First-principles data

Crystal; Symmetry; Case; Method; Remark; Result; lab value
2H-gallium monosulfide; -; 2D sheet, number of layers: 4; r²SCAN+D3(BJ); -; valence band maximum below the vacuum level 6.00 eV; GaS (P63/mmc): ionisation energy = 6.5 eV
β-antimony dioxide; -; (0 0 1) surface plane, film thickness 3.9 Å; PBE+rVV10L; -; work function Φ 6.07 eV; -
ordered Hf0.5Ti0.5O2; P21; (0 0 1) surface plane, film thickness 5.0 Å; DFT (PBEsol); -; surface energy per unit area 2.51 J/m²; -
MoZrLi2O6; R-3; -; MACE-MPA-0 (machine-learned potential); -; minimum optical phonon frequency ω_min at the Γ point (imaginary modes negative) 24.37 cm⁻¹; -
Sn2PbSi5; Cm; Bi substituting for Pb, 1 in 4; DFT (PBE); -; density of states within about 0.4 eV of the Fermi energy 0.167 states/eV per atom; -
Y4P2Se2S; P-42m; -; hybrid DFT (HSE06); -; theoretical E_gap 0.64 eV; -
Sn3HfO8; Cmmm; Sn-site Sb (site 1 of 2), site fraction 1/6; DFT (r2SCAN); -; "a-axis lattice constant 6.777 Å; length of lattice vector b 6.793 Å; cell length c 6.460 Å; average distance from the impurity site to the 6 nearest atoms 2.093 Å; atomic volume change ΔΩ/Ω0 1.290 %"; -
ordered Ge0.125Si0.875; P1; neutral Si vacancy (site 3 of 7), 32-atom supercell; DFT (PBEsol); -; "average outward displacement of the defect's nearest neighbors -0.571 Å; maximum atomic displacement in the host lattice 2.005 Å"; -
Hf3ZrCN3; I4mm; neutral N vacancy (next to 4 Hf and 2 Zr), 32-atom cell; DFT (PBE); -; "average outward displacement of the defect's nearest neighbors 0.059 Å; maximum atomic displacement in the host lattice 0.077 Å"; -
GaLaSb2; C2221; (1 1 0) surface plane, film thickness 8.5 Å; DFT (r2SCAN); doubtful: it includes the strain energy of another functional's geometry; surface energy per unit area 0.87 J/m²; -
PtHfGe2; Pmn21; -; DFT (PBE); -; average volume per atom 18.3 Å³ per atom; -
Ni; R-3m; neutral Ni vacancy, under +1.6% of biaxial strain in the (111) plane, 27-atom cell; DFT (PBE); -; "density of states within about 0.4 eV of the Fermi energy 1.568 states/eV per atom; electron spin polarization in an energy window around EF -72.07 %; total spin moment per cell 17.4 μB; maximum spin magnetic moment on a single atom 0.750 μB"; -
HfZrO4; I41/a; (110) surface, 7.1 Å film; RPBE; -; valence band maximum below the vacuum level 5.63 eV; -
Al4Ti; C2/m; (1 0 0) surface plane, film thickness 10.8 Å; DFT (PBE); -; work function Φ 4.43 eV; -
Mo2W2TaN5; P3m1; neutral Mo vacancy (site 1 of 2), 40-atom supercell; DFT (PBE); -; "average outward displacement of the defect's nearest neighbors 0.013 Å; maximum atomic displacement in the host lattice 0.128 Å"; -
FeGa3; P42/mnm; (100) surface, 12.4 Å film; vdW-DF-cx; doubtful: it includes the strain energy of another functional's geometry; surface energy per unit area 2.12 J/m²; -
niobium disilicide; P3212; neutral antisite Nb on the Si sublattice, 27-atom supercell; DFT (PBEsol); -; density of states within about 0.4 eV of the Fermi energy 0.356 states/eV per atom; -
CuSrOS; Pm; -; DFT (LDA); -; "a-axis lattice constant 6.376 Å; length of lattice vector b 3.370 Å; cell length c 6.408 Å"; -
RuGe; Pm-3m; -; hybrid DFT (HSE06); -; theoretical E_gap 0.00 eV; RuGe (B20 cubic, P213): band gap = 0.15 eV (ceramic, electrical resistivity)
titanium(IV) selenide; -; Ti-site Hf in a sheet, doped with 8.33% hafnium; DFT (PBE); -; work function Φ 5.33 eV; -
2H-molybdenum(IV) telluride; P63/mmc; neutral F in an interstitial position, biaxially strained by +2% in the (0001) plane, supercell of 24 atoms, tellurium-rich; rev-vdW-DF2; -; E_f -0.84 eV; -
hexagonal diamond elemental silicon; -; (10-10) surface plane, H-terminated 13.3 Å slab; DFT (PBE); -; theoretical direct band gap 0.769 eV; bulk Si (phase not stated): smallest direct gap = 3.4 eV (4 K)
LaBiO2I2; P4mm; -; HSE06@PBE; -; theoretical direct band gap 2.731 eV; -
LaIn3; Pm-3m; (111) surface, 8.2 Å film; PBEsol+D3(BJ); -; work function Φ 3.55 eV; -
O3-ScNaO2; -; (11-20) surface plane, film thickness 9.4 Å; DFT (PBEsol); -; "average distance from each atom to its closest neighbor 2.103 Å; film thickness t from the outermost nuclear positions 7.946 Å; minimum interatomic distance 1.975 Å"; -
Co2Hf; Fd-3m; Co-site Fe, site fraction 1/16; RPBE; doubtful: it includes the strain energy of another functional's geometry; ΔE_sub -0.07 eV; -
Al4N3P; P3m1; P-site Ge, site fraction 1/4; DFT (PBEsol); -; ΔE_sub 1.27 eV; -
In3Ni2; P-3m1; neutral In vacancy (11-fold site), supercell of 30 atoms, under nickel-rich conditions; PET-OMat-S (machine-learned potential); -; E_f 1.10 eV; -
ordered Sn0.25Si0.75; Pmma; -; DFT (PBEsol); -; average volume per atom 22.9 Å³ per atom; -
VTaNbC3; P3m1; Ti substituting for Nb, 1 in 4; revTPSS; doubtful: it includes the strain energy of another functional's geometry; ΔE_sub -0.94 eV; -
hexagonal zinc monoselenide; -; (11-20) surface plane, film thickness 6.0 Å; PET-OMAD-S+D3(BJ) (machine-learned potential); -; surface energy per unit area 0.64 J/m²; ZnSe (F-43m): surface energy = 0.6 J/m² ((110) face, fracture energy, fracture experiments)
MoTi3Si2C6; C2; -; DFT (r2SCAN); -; "a-axis lattice constant 10.24 Å; length of lattice vector b 4.576 Å; cell length c 6.547 Å"; -